First-principles data

When NaLi2Sb in Fm-3m is calculated with r2SCAN, the atomic volume is 19.7 Å³/atom.
We ran HSE06 on TlAsF₄ in P2₁/m and found that its atomic volume is 22.2 Å³/atom.
We ran r²SCAN+rVV10 on YSi2 in P42/mmc and found that its atomic volume is 19.0 Å³/atom. As measured, YSi2 (P6/mmm) has a volume of 17.71 Å³/atom (diffraction).
We ran r2SCAN on ScCl₃ in Pm3̄m and found that its atomic volume is 30.6 Å³/atom. Experimentally, ScCl3 (R-3) has a volume of 26.11 Å³/atom (293 K, diffraction).
When LiSbS₂ in I4₁/amd is calculated with HSE06, the atomic volume is 20.0 Å³/atom.
We ran r2SCAN on RbIr₄P₃ in P4/mmm and found that its atomic volume is 18.4 Å³/atom.
When Be₂PtSe₃ in P4₂/mmc is calculated with r2SCAN, the atomic volume is 18.7 Å³/atom.
When Li₃Pt₂BC in P6̄m2 is calculated with r²SCAN+rVV10, the atomic volume is 10.9 Å³/atom.